First-principles data

Q: What does linear response in r2SCAN give for Hf3GeN (space group Cmcm)?
A: The electron-phonon coupling constant λ is 0.41.

Task: estimate the HSE result for powellite (CaMoO4).
Answer: calculated VBM–CBM gap 4.89 eV
In the lab, it shows a band gap of 4.76 eV (single crystal, optical absorption edge).

Task: estimate the r²SCAN result for monoclinic SrCaYBiO6 (space group P2_1, no. 4).
Answer: calculated Kane energy EP of the lowest direct interband transition 0.03 eV

Task: estimate the r2SCAN+rVV10 result for hexagonal Gd2Ni2Cl (space group P-6m2, no. 187).
Answer: enthalpy of formation -0.94 eV atom⁻¹

Task: estimate the r²SCAN result for orthorhombic CaAg6Al6 (space group Immm, no. 71).
Answer: magnetic moment 0.00 μB per atom

Task: estimate the Boltzmann equation in the hybrid HSE06 result for monoclinic Hf2O(AsO4)2 (space group C2/m, no. 12).
Answer: fractional contribution of the wave-like channel to κph at T = 300 K (BTE, HSE06 force constants) 7.32 %, max-to-min anisotropy ratio of the phonon thermal conductivity at 300 K from HSE06 BTE calculations 2.29, min. principal κL (300 K, BTE, HSE06) 3.20 W/(m·K), mean frequency-normalised phonon linewidth at 300 K from HSE06 Boltzmann transport 2.15 % and average lattice thermal conductivity at 300 K (HSE06) 5.26 W/(m·K)

Task: estimate the r²SCAN result for Nb5W4 (space group I4/mmm).
Answer: calculated VBM–CBM gap 0.00 eV

Q: What does Meep, on r2SCAN give for monoclinic Zr4C2O (space group C2/m, no. 12)?
A: The dense-line contrast of the mask is 96.7 % and the two-pitch best-focus delta of the mask is 6.1 nm.

Task: estimate the r²SCAN result for tetragonal Mn3Fe4 (space group I4/mmm, no. 139) (remark: the magnetic order is undecided).
Answer: magnetic moment 0.54 μB per atom

Task: estimate the Meep, on r2SCAN result for tetragonal Zr3MnOs2 (space group P4/mmm, no. 123).
Answer: dense-line contrast of the mask 91.4 % and two-pitch best-focus delta of the mask 9.4 nm

Q: What does an independent-particle absorption spectrum (r2SCAN, shifted to HSE06's gap) give for monoclinic Bi2Te4O11 (space group C2/c, no. 15) (gap: HSE06, wavelength: 589, thickness: 500)?
A: The calculated optical absorption edge minus bandgap is 0.16 eV, the n at 589 nm is 2.23 and the birefringence Δn at 589 nm is 0.237.
Experiment gives Bi2Te4O11 (chekhovichite, P21) a refractive index of 2.5 (at 589 nm, middle principal value).

Q: What does r²SCAN give for the (10-12) surface of Sc2InS (space group P63/mmc)?
A: The workfunction is 3.10 eV.